{"formula": "Ag₂BeSiTe₄", "sg": "I-4, tetragonal", "xc": "r2SCAN's bands fitted to HSE06's (with spin-orbit coupling)", "SOC-included HSE06 gap of the input bands [eV]": 1.53}
{"formula": "dysprosium orthoaluminate", "sg": "Pnma, orthorhombic", "experiment": "density 7.702 g/cm³ (perovskite, from unit-cell volume)", "xc": "r2SCAN+rVV10", "mass per unit volume [g/cm³]": 7.83, "ΔE vs. competing phases [meV/atom]": -26}
{"formula": "Re₇B₃", "sg": "P6₃mc, hexagonal", "xc": "DFT (r2SCAN)", "heat of formation [eV/atom]": -0.2}
{"formula": "strontium sulfoapatite (Sr₁₀(PO₄)₆S)", "xc": "DFT (r2SCAN)", "heat of formation [eV/atom]": -3.1}
{"formula": "diarsenic pentasulfide (011)", "sg": "P2₁/c, monoclinic", "xc": "r2SCAN+rVV10", "surface energy per unit area [J/m2]": 0.1}
{"formula": "RhSbS", "sg": "P2₁3, cubic", "xc": "DFT (r2SCAN)", "heat of formation [eV/atom]": -0.7}
{"formula": "ordered Mg₀.₈Hg₀.₂Se", "sg": "R3m, rhombohedral", "xc": "Boltzmann equation in the hybrid HSE06", "relative coherence contribution to the lattice thermal conductivity at 300 K (BTE, HSE06) [%]": 2.00, "anisotropy factor κ_lat(max)/κ_lat(min) at T = 300 K from the BTE with the HSE06 hybrid functional": 3.89, "lattice thermal conductivity along the least conductive direction at 300 K (BTE, HSE06) [W/(m K)]": 1.66, "phonon ⟨Γ/ω⟩ at 300 K (HSE06, BTE) [%]": 2.01, "direction-averaged lattice thermal conductivity κ_lat at 300 K from the HSE06 phonon BTE [W/(m K)]": 4.87, "average lattice thermal conductivity at 300 K for a grain size of 20 nm (HSE06) [W/(m K)]": 1.97}
{"formula": "cristobalite-like germanium(IV) selenide", "sg": "I-42d, tetragonal", "xc": "DFT (r2SCAN)", "optical dielectric constant calculated with r2SCAN": 6.93}
{"formula": "Mg3ZnTe4", "sg": "P-43m", "xc": "r2SCAN with the gap of HSE06, with independent particles", "largest principal refractive index at 1550 nm": 2.38}
{"formula": "NaInSi₂O₆ pyroxene", "xc": "DFT (r2SCAN)", "maximum M_2 (longitudinal acoustic mode) [10⁻¹⁵ s³/kg]": 0.40, "maximum Brillouin figure of merit n⁷p²/(ρv) [10⁻⁹ m² s/kg]": 25.9, "orientation-averaged dn/dp [10⁻³ per GPa]": 0.99, "stress-optical constant C_max [per TPa]": 4.73}
{"formula": "CuHg₂AlTe₄", "sg": "Pmn2₁, orthorhombic", "xc": "AMSET without the carriers' screening of phonons (r2SCAN's bands fitted to HSE06's, with spin-orbit coupling)", "n-type carrier mobility at 600 K computed with AMSET [cm2/V·s]": 352, "thermoelectric power from AMSET for 10¹⁹ electrons/cm³ at 600 K [μV/K]": -114, "electron mobility μ_e at 600 K along the second-highest-mobility axis (AMSET) [cm2/V·s]": 321, "1/τ_POP (electrons, pure crystal, 600 K) [per ps]": 47.7, "fraction of electron scattering due to polar phonons in the pure crystal at 600 K [%]": 96, "n-type power factor anisotropy at 600 K (AMSET, best-axis peak over worst-axis value at the same doping)": 1.4}
{"formula": "Bi₄Te₂S (10-17)", "sg": "R-3m, rhombohedral", "xc": "r2SCAN+D4", "surface energy per unit area [J/m2]": 0.5}
{"formula": "Ge₃AsP₂", "sg": "C2/m, monoclinic", "xc": "r2SCAN's bands fitted to HSE06's (with spin-orbit coupling)", "SOC-included HSE06 gap of the input bands [eV]": 1.39}
{"formula": "Mg₂CdSeS₂", "sg": "P3m1, trigonal", "xc": "r2SCAN+rVV10", "volume [A^3/atom]": 19}
{"formula": "Dy₂Fe₅B₄", "sg": "Fmmm, orthorhombic", "xc": "DFT (r2SCAN)", "modulus of rigidity (G) [GPa]": 91, "E-modulus [GPa]": 231}
{"formula": "CaFe2O4-type BaGd₂O₄", "xc": "DFT (r2SCAN)", "fraction of the positive contribution to thermal expansion canceled by modes with negative Grüneisen parameters at 300 K (r2SCAN) [%]": 0.00, "direction-averaged CLTE at 300 K (full QHA with r2SCAN) [×10⁻⁶ K⁻¹]": 10.6}
{"formula": "Li2Ti4O9", "sg": "C2/m", "xc": "hybrid DFT (HSE06)", "remark": "without LO-TO splitting", "ω_max(Γ) [cm-1]": 962}
{"formula": "ilmenite-type calcium metastannate", "experiment": "band gap 4.4 eV (powder, optical absorption)", "xc": "hybrid DFT (HSE06)", "calculated minimum direct band gap [eV]": 4.90, "calculated energy gap including spin-orbit interaction [eV]": 4.62}
{"formula": "LiY2AlO", "sg": "P4/mmm", "case": "temperature: 300, mass of: Li, mass: 28.0", "xc": "Boltzmann equation in r2SCAN, with Li's mass set to 28", "mean phonon Γ/ω at 300 K (r2SCAN BTE, atomic mass of one species altered) [%]": 1.60, "off-diagonal share of the phonon thermal conductivity at 300 K from r2SCAN Boltzmann transport with one atomic species assigned a different mass [%]": 1.66, "four-phonon contribution to the total scattering rate of heat-carrying phonons at 300 K with one element's mass modified (BTE, r2SCAN) [%]": 7.7, "Λ_50 at 300 K (phonon BTE, r2SCAN, mass of one element changed) [nm]": 31.4}
{"formula": "LaHg₂Te", "sg": "Cmcm, orthorhombic", "xc": "r2SCAN+rVV10", "net spin moment [Bohr magnetons per atom]": 0.0}
{"formula": "LiZn₂F₅", "sg": "C2/c, monoclinic", "xc": "DFT (r2SCAN)", "heat of formation [eV/atom]": -2.7}
{"formula": "Y₃SbO₇", "sg": "Cmcm, orthorhombic", "xc": "Boltzmann equation in r2SCAN", "coherence fraction κ_C/(κ_P + κ_C) at 300 K from r2SCAN BTE calculations [%]": 27.00, "lattice thermal conductivity anisotropy ratio κ_max/κ_min at 300 K (BTE, r2SCAN)": 1.70, "smallest principal value of the lattice thermal conductivity tensor at 300 K from the Boltzmann transport equation with r²SCAN [W/(m K)]": 1.83, "average phonon broadening relative to mode frequency at 300 K from the BTE with the r2SCAN functional [%]": 7.60, "mean phonon thermal conductivity at 300 K calculated with the r2SCAN functional [W/(m K)]": 2.3}
{"formula": "Ag₂InGaO₄", "sg": "P-3m1, trigonal", "xc": "r2SCANh", "calculated E_gap [eV]": 1.6}
{"formula": "GaPSe₂S₂", "sg": "C2, monoclinic", "xc": "r2SCAN+rVV10", "net spin moment [Bohr magnetons per atom]": 0.0}